Al2InO6Sc (P21/c, no. 14), under biaxial strain of +0.5% in the (001) plane
functional: PBE
calculated band gap: 1.88 eV

PbTiO2S (P4/mmm)
functional: B3LYP
calculated band gap: 1.21 eV

GeSi3 (P3m1), -2.4% biaxial strain in the (0001) plane
functional: GW (G0W0 from PBE)
calculated band gap: 0.78 eV

Li2NbO6Ta (R-3, no. 148)
functional: HSE06@PBE
calculated band gap: 4.73 eV

Bi3La5 (P63/mcm, no. 193)
functional: AM05
calculated band gap: 0.00 eV

rock-salt SrS (Fm-3m), +1% uniaxial strain along [001]
functional: GW (G0W0 from PBEsol)
calculated band gap: 3.96 eV
measured: unstrained SrS (rock salt, Fm-3m): band gap 4.3 eV (indirect)

GeN2OSi (P21, no. 4), under biaxial strain of +0.75% in the (100) plane
functional: r2SCAN
calculated band gap: 4.37 eV

N4Sn3 (P63/m, no. 176), optimized under 20 GPa with P63 as input
functional: r2SCANh
calculated band gap: 2.64 eV
measured: N4Sn3 (γ, spinel, Fd-3m) at ambient pressure: band gap 1.6 eV (direct, approximate)

AlB2N3 (Cm, no. 8), at p = 12 GPa
functional: rev-vdW-DF2
calculated band gap: 2.87 eV

BaSc2ZrO6 (R32)
functional: LAK
calculated band gap: 3.67 eV

As3Na5Sr2 (I4/mmm, no. 139)
functional: PBEsol
calculated band gap: 0.22 eV

Mo2Te8VW (Pmm2, no. 25)
functional: LDA
calculated band gap: 0.00 eV

PbCd2S3 (P1)
functional: RPBE
remark: doubtful: the cells may differ in a second way, such as a distortion that only some of them made, so their differences needn't come from the stated change
calculated band gap: 2.00 eV

In3PAs2 (P3m1), -1% uniaxial strain along [0001]
functional: TPSS
calculated band gap: 0.00 eV
measured: unstrained In3PAs2 (alloy, F-43m): band gap 0.7 eV (0 K, transmission edge and photoluminescence)

AlInO3 (R-3c), on the lattice of ScInO3
functional: HSE06
calculated band gap: 2.57 eV

ideal beta-cristobalite GeO2 (Fd-3m)
functional: B3LYP
calculated band gap: 4.57 eV
measured: GeO2 (rutile, P42/mnm): band gap 4.6 eV (single crystal, spectroscopic ellipsometry)